Simulation summary

AM05 predicts that NiPt5GeSi5 (Pm, #6) (remark: doubtful: it includes the strain energy of another functional's geometry) has an energy of formation of -0.6 eV/atom.
PBE gives Pt3NiSi4 (Pm) (+2% biaxial strain in the (010) plane) a longest distance from Pt to its first shell of neighbours of 2.962 Å and a strain normal to the (010) plane of -2.337 %.
CHGNet 0.3.0 (machine-learned potential) gives MgCd3Zn4O8 (P3m1, #156) a volume of 14 Å³/atom.
PBEsol predicts that CrFeCo6Si8 (R3, #146) has a largest spin moment on one atom of 0.483 μB.
PBEsol predicts that Li2PbZrSe4 (Pmm2) (at 2 GPa) has a volume of 22 Å³/atom.
PBE gives SnSiC2 (P-4m2) (remark: without LO-TO splitting) a top optical phonon of 690 cm-1.
PBEsol gives Cd6TeS2Se3 (C2, #5) a mean distance from the Cd site to its 4 nearest neighbours of 2.630 Å.
Experiment gives Ni (Fm-3m) a bulk modulus of 186 GPa (fcc). PBEsol gives Ni a bulk modulus of 232 GPa.
SevenNet-0 (machine-learned potential) gives Ba3Ti2SnO9 (Cmmm, #65) (remark: without LO-TO splitting) a top optical phonon of 678 cm-1.
SevenNet-0 (machine-learned potential) gives WCu (R-3m) (-2.25% biaxial strain in the (0001) plane, other dimensions held) an energy relative to the unstrained cell of 59.21 meV/atom and a mean in-plane stress, positive in tension of -30.57 GPa.
LDA gives ScIn2AlO6 (R3) (remark: doubtful) a hole mass (harmonic mean over directions) of 2.159 m_e.
rev-vdW-DF2 predicts that PbCaTi2O6 (P4/mmm) has a calculated smallest direct gap of 2.012 eV.
Experiment gives CsCl (Pm-3m) an electronic permittivity of 2.67 (low temperature) and a refractive index of 1.6418 (at 589 nm). PBEsol gives B2 CsCl a mean electronic relative permittivity of 2.992, a long-wavelength refractive index (mean over directions) of 1.730 and a birefringence (extraordinary less ordinary index) of 0.000.
PBE predicts that MnSnBi (Fmmm) (-2.25% biaxial strain in the (010) plane, other dimensions held) has a density of states within about 0.2 eV of the Fermi level of 0.603 states/eV per atom, a spin polarisation near the Fermi level of -10.98 %, a largest spin moment on one atom of 3.061 μB and a mean in-plane stress, positive in tension of -3.323 GPa.
PBEsol predicts that MoIr (P-3m1) has an energy of formation of 0.1 eV/atom.
r²SCAN predicts that Ba6SiGeO10 (I-42m, #121) (+1% (110) biaxial strain, out-of-plane dimension fixed) has a calculated band gap of 3.8 eV.
In experiments on YAlO3 (Pnma), the static permittivity is 16 (300 K, at 10 GHz). PBEsol gives YAlO3 (R-3c) a static permittivity of 57.
Measurements on Ta2O5 (Pmmm) at ambient pressure find a volume of 12.73 Å³/atom (diffraction). MACE-MPA-0 (machine-learned potential) gives Ta2O5 (I4/mmm, #139) (at p = 20 GPa) a volume of 16 Å³/atom.
r²SCAN gives CoRuNi2 (C2/m, #12) (remark: doubtful: it includes the strain energy of another functional's geometry) an energy of formation of 0.1 eV/atom.
rev-vdW-DF2 predicts that In3Ga2P2As3 (R3m, #160) (at p = 3 GPa) has a volume of 25 Å³/atom.
SevenNet-l3i5+D3(BJ) (machine-learned potential) predicts that Mg3ZnO4 (P4/mmm, #123) has an energy of formation of -2.5 eV/atom.
SevenNet-l3i5 (machine-learned potential) gives BaSr2Ti3O9 (P-3m1, #164) an elastic constant C44 of 95.75 GPa, a Poisson's ratio (Hill average) of 0.250, a longitudinal speed of sound in a polycrystal of 7.482 km/s, a transverse speed of sound in a polycrystal of 4.322 km/s and an elastic Debye temperature of 614.5 K.
HSE06@PBE predicts that a sheet of Tl4O3 (isotropic in-plane strain of -1%) has an electron affinity of 3.5 eV.
When SiO2 (P41212) is measured, the volume is 14.40 Å³/atom (338 K, diffraction). r²SCAN predicts that α-cristobalite SiO2 has a volume of 14 Å³/atom.
optB88-vdW predicts that CuBiOTe (P4/nmm, #129) (+2% (100) biaxial strain, out-of-plane dimension fixed) (remark: doubtful) has a density of states within about 0.2 eV of the Fermi level of 0.116 states/eV per atom.
PBEsol predicts that CaMgF4 (Cmmm, #65) (ε_[100] = +3.6%, uniaxial) has an energy relative to the unstrained cell of 6.728 meV/atom and a uniaxial stress, positive in tension of 4.585 GPa.
PBE gives NaAsF6 (Fm-3m, #225) (cell parameters taken from NaSbF6) a shear modulus (Hill average) of 4.28 GPa, a Young's modulus (Hill average) of 11.17 GPa, an elastic constant C11 of 23.71 GPa, an elastic constant C12 of 2.49 GPa and an elastic constant C44 of 2.08 GPa.
LAK predicts that InGaAlP3 (P3m1, #156) (+2% (10-10) biaxial strain, out-of-plane dimension fixed) has a calculated smallest direct gap of 1.870 eV.
PBE gives Pb2TiTaO6 (P4/mmm, #123) (ε_[100] = +1%, uniaxial) (remark: doubtful) a largest spin moment on one atom of 0.145 μB.
PET-MAD-S 1.6 (machine-learned potential) gives GaSc4N5 (I4/m) an elastic constant C44 of 161.4 GPa.
PET-MAD-S 1.6+D3(BJ) (machine-learned potential) predicts that hexagonal CsMgCl3 (P63/mmc) (-0.5% biaxial strain in the (0001) plane) has an energy relative to the unstrained cell of 0.199 meV/atom and a mean in-plane stress, positive in tension of -0.237 GPa.
PBEsol gives CsLiNb2O6 (R32, #155) (remark: doubtful) a hole mass (harmonic mean over directions) of 1.529 m_e.